Simulation summary

- alpha-dititanium trioxide, (0001) surface plane, film thickness 9.3 Å: DFT-LDA electronic DOS in a window of about ±0.2 eV centered on the Fermi energy 1.045 states/eV per atom
- ZrGe₂SiO₈ in No. 6: GGA-PBEsol (remark: doubtful: the cell and its end members may not have kept one structure) energy relative to the composition-weighted average of Ge₃SiO₈ and Zr₃SiO₈ in their P2/m forms 43.86 meV atom⁻¹
- β-tin-type indium monoantimonide in No. 119, (100) surface plane, film thickness 17.4 Å: GGA-PBEsol electronic DOS in a window of about ±0.2 eV centered on the Fermi energy 0.434 states/eV per atom
- ZrTiHf₂C₂N₂ in No. 123, neutral titanium vacancy defect (Vac(Ti)), 32 atoms per supercell, pure elements as reference: PET-MAD-S 1.6 (machine-learned potential) defect formation enthalpy ΔH_f 4.32 eV
- YTaO₄ (yttrium orthotantalate) in No. 4: GGA-PBEsol atomic volume 11.7 Å3/atom [measured: YTaO4 (P2/c): volume 12.21 Å³/atom (diffraction)]
- α-Si3N4 in P31c, C substituting for N (site 3 of 4), 1 in 16: GGA-PBE ΔE_sub 3.49 eV
- In₆PAs₃Sb₂ in No. 156, cadmium-for-indium substitution (Cd(In)) (site 1 of 6), 1 out of 18: GGA-PBE (remark: doubtful) ΔE_sub 0.48 eV
- SiO2 in I4/mcm: RPBE+D3 calculated widest gap in the density of states around E_F 5.144 eV, calculated energy gap between occupied and unoccupied states 5.144 eV [measured: SiO2 (quartz, P3121): band gap 9.0 eV (approximate)]
- Ni-Pd compound NiPd, slab model of the (110) surface, approximately 8 Å thick, {100} in cubic notation, with gold replacing the outermost nickel: r²SCAN magnetic moment 0.38 Bohr magnetons per atom
- InTaS₂Se₂ in No. 14, (001) surface plane, film thickness 12.7 Å: GGA-PBEsol CBM depth below vacuum 5.57 eV
- ScInAlGaO6 in R3: MACE-MPA-0 (machine-learned potential) atomic volume 10.9 Å3/atom
- GeTiO₃ in No. 148, 2D sheet, 1L nanosheet: DFT-LDA calculated minimum vertical band gap 2.087 eV